Simulation summary

Experiment gives AlBO3 (R-3c) a volume of 7.91 Å³/atom (diffraction). We ran PBEsol on calcite-type AlBO$_3$ and found that its atomic volume is 8 A^3/atom.
We ran r²SCAN+SOC on TaMoN2 in P63/mmc and found that its atomic volume is 10 A^3/atom.
We ran PBEsol on tetragonal H$_2$Hf and found that its density of states within about 0.2 eV of the Fermi energy is 0.168 states/eV per atom, its mean magnitude of the group velocity on the Fermi surface is 5.022 10⁵ m/s, its isotropically averaged Drude plasma energy is 4.050 eV, its Drude ħω_p (ab-plane component) is 4.004 eV, its Drude plasma energy ħω_p along the c axis is 4.141 eV and its orientation-averaged ρλ product is 18.66 10⁻¹⁶ Ω m².
Experiment gives unstrained CdF2 (Fm-3m) a thermal conductivity of 4.4 W/(m K) (300 K, steady-state longitudinal heat flow). We ran PBEsol on fluorite CdF2 in Fm-3m (+0.8% biaxial strain in the (001) plane) (remark: doubtful) and found that its lattice thermal conductivity in the c direction at 300 K is 3.455 W/m·K.
When orthorhombic Al$_2$NP in #26 is calculated with WC, the atomic volume is 15 A^3/atom.
We ran PBEsol on tetragonal NbPtRuTi in #99 and found that its bulk resistivity × MFP, basal plane is 13.98 10⁻¹⁶ Ω m², its c-axis resistivity–mean free path product is 48.90 10⁻¹⁶ Ω m², its Poisson's ratio ν$_H$ in the Hill approximation is 0.346, its aggregate compressional wave velocity V$_P$ is 5.349 km s⁻¹, its transverse wave speed c$_T$ in a polycrystalline solid is 2.595 km s⁻¹ and its Debye temperature from elastic constants is 350.2 K.
When cubic BiPtSe in #198 is calculated with PET-OMAD-S (machine-learned potential), the Hill-averaged shear modulus G$_H$ is 35.06 GPa, the Young's modulus E in the Hill approximation is 94.22 GPa, the elastic stiffness c11 is 154.1 GPa, the elastic stiffness c12 is 73.64 GPa, the elastic stiffness c44 is 31.99 GPa and the Poisson's ratio ν$_H$ in the Hill approximation is 0.344.
We ran PET-OMAD-S (machine-learned potential) on CsCl-type MoTa (remark: without LO-TO splitting) and found that its top zone-centre optical mode is 226 1/cm.